DFT results

CuKO (C2/c), pressure: 2.5 GPa by GGA-PBEsol -> volume 17.9 Å³/atom; vs experiment: CuKO (I-4m2) at ambient pressure: volume = 19.82 Å³/atom (diffraction)